Calculations on TiTa2NbC4 [Cmmm, #65] (-1.6% biaxial strain in the (001) plane) with LDA yield a volume per atom of 10 Å3/atom.

With PBE+D3(BJ), we obtain for NbWS3Se [P3m1, #156] (-1% uniaxial strain along [11-20]) an average DOS within approximately ±0.2 eV of the Fermi level of 0.449 states/eV per atom, an energy difference ΔE with respect to the unstrained lattice of 1.087 meV/atom and an applied uniaxial stress (σ > 0 for tension) of -1.945 GPa.

Calculations on olivine lithium cobalt phosphate (+3% uniaxial strain along [010], other dimensions held) with PBE yield a magnetic moment of 0.4 μB/atom. Experiment gives unstrained LiCoPO4 (olivine, orthorhombic, Pnma) a saturation moment per atom of 0.5143 μB (along b, pulsed-field magnetization).

With BLYP, we obtain for FePd2Pt [Fmmm, #69] (spins alternating (001) planes) (remark: doubtful: it includes the strain energy of another functional's geometry) a ΔE relative to the FM-initialized calculation of 23.09 meV per Fe atom.

With SevenNet-0 (machine-learned potential), we obtain for ordered W0.6Mo0.4Si2 [C2/m, #12] (+3% uniaxial strain along [010], other dimensions held) an energy difference ΔE with respect to the unstrained lattice of 9.782 meV/atom and an applied uniaxial stress (σ > 0 for tension) of 7.401 GPa.

With r2SCAN, we obtain for CuGaSeTe [P4/mmm, #123] an average DOS within approximately ±0.2 eV of the Fermi level of 0.408 states/eV per atom and a Fermi velocity averaged over the Fermi surface of 7.368 10⁵ m/s.

With LDA, we obtain for hafnium disulfide [P6_3mc, #186] an effective mass of electrons of 0.59 mₑ.

Calculations on Ru2Ir2Cu3Al7 [P4mm, #99] (+2.4% biaxial strain in the (100) plane, other dimensions held) with PBE yield an average DOS within approximately ±0.4 eV of the Fermi level of 0.289 states/eV per atom and an average of the two in-plane principal stresses (tension taken as positive) of 7.787 GPa.

Calculations on Mg2CdPI2Cl [P4/mmm, #123] (-1% uniaxial strain along [001]) with PET-OMAD-S (machine-learned potential) yield an energy difference ΔE with respect to the unstrained lattice of 0.713 meV/atom and an applied uniaxial stress (σ > 0 for tension) of -0.917 GPa.

With PBEsol, we obtain for Hf2TiCN2 [Imm2] (+1.5% biaxial strain in the (001) plane) a calculated band gap of 0.0 eV.

Calculations on AuGaAl [F-43m, #216] with PBEsol yield a volume per atom of 18 Å3/atom.

Calculations on ScGa2AlN4 [P-42m, #111] with PBE yield a volume per atom of 12 Å3/atom.

Calculations on CrFeCoCd [F-43m, #216] with LDA yield a magnetic moment of 1.7 μB/atom.

Calculations on CuHFCl [R3m, #160] (+2% biaxial strain in the (0001) plane, other dimensions held) with PBE+D3(BJ) yield an effective mass of electrons of 0.36 mₑ.

With r2SCAN, we obtain for WMo2GeSi5 [Cm] a calculated density of 7.945 g/cm^3, a nearest-neighbor distance averaged over all atoms of 2.588 Å, a cell parameter a of 12.06 Å, a b-axis length of 4.565 Å, a lattice constant c of 4.550 Å and a lattice parameter β (conventional cell) of 100.7 degrees.

With LDA, we obtain for AlCu [Pm-3m, #221] an average DOS within approximately ±0.2 eV of the Fermi level of 0.324 states/eV per atom and a Fermi velocity averaged over the Fermi surface of 9.083 10⁵ m/s.